DFT results

r²SCAN predicts that PtSrSb (P-6m2) has a cell volume per atom of 27.0 Å3/atom.

r²SCAN gives Ti4Al3Cs3SiO16 (P-42m) a cell volume per atom of 20.0 Å3/atom.

r²SCAN gives CoPaGe (P6_3mc) a cell volume per atom of 17.8 Å3/atom.

HSEsol predicts that Cu3Sn2Si3P6 (I-43m) has a cell volume per atom of 17.6 Å3/atom.

rev-vdW-DF2 predicts that BeMgNF (R-3m) has a cell volume per atom of 9.2 Å3/atom.

r²SCAN predicts that Rh2B (Pnnm) has a cell volume per atom of 11.9 Å3/atom.

r²SCAN gives BeZrP (P6_3/mmc) a cell volume per atom of 13.7 Å3/atom.

PBEsol predicts that CoScBC (P4/nmm) has a cell volume per atom of 10.3 Å3/atom.

r²SCAN+rVV10 gives InBi2K2RbS6 (P-3m1) a cell volume per atom of 26.2 Å3/atom.

PBEsol gives WAl2CN2 (P3m1) a cell volume per atom of 10.5 Å3/atom.

r²SCAN predicts that BaRb5CsSi8O20 (P1) has a cell volume per atom of 16.7 Å3/atom.

r²SCAN+rVV10 predicts that ordered InSb0.25P0.75 (P-4m2) has a cell volume per atom of 27.6 Å3/atom.

r²SCAN+D4 predicts that Nb2CSe2 (P-3m1) has a cell volume per atom of 17.5 Å3/atom.

r²SCAN gives Pd2Ba4Ge (I-42d) a cell volume per atom of 34.8 Å3/atom.

r²SCAN+rVV10 predicts that MgLuLi4P3 (R3m) has a cell volume per atom of 16.1 Å3/atom.

r²SCAN+U predicts that CrSrF4 (I4/mcm) has a cell volume per atom of 14.7 Å3/atom. Experimentally, it has a volume of 14.64 Å³/atom (diffraction).

r²SCAN+rVV10 gives As2Se3 (Ia-3) a cell volume per atom of 27.2 Å3/atom. Experimentally, As2Se3 (P21/c) has a volume of 25.62 Å³/atom (diffraction).

r²SCAN+rVV10 predicts that IrSiS (P2_1/c) has a cell volume per atom of 15.8 Å3/atom.

r²SCAN+rVV10 predicts that NiAs-type MgSe has a cell volume per atom of 20.4 Å3/atom.

r²SCAN gives Be4HgTe4 (R3m) a cell volume per atom of 24.4 Å3/atom.

r²SCAN+U predicts that Ca2CuWO6 (P-1) has a cell volume per atom of 11.7 Å3/atom.

r²SCAN gives Zn2HgK2SiTe6 (C2/c) a cell volume per atom of 34.5 Å3/atom.

r²SCAN+rVV10 gives GeSi5 (P-3m1) a cell volume per atom of 20.4 Å3/atom.

r²SCAN+U gives CrO2 (Pbcn) a cell volume per atom of 9.4 Å3/atom. In experiments on CrO2 (P42/mnm), the volume is 9.50 Å³/atom (diffraction).